Calculated properties

Within rigid-ion Morse (force field), monoclinic ZrO₂ is found to have a volume of 11.8 Å³ per atom. Measurements on it find a volume of 11.70 Å³/atom (diffraction). rhombohedral Y₃AlO₆ [R3, rhombohedral] was studied in PBEsol, where its volume equals 12.5 Å³ per atom.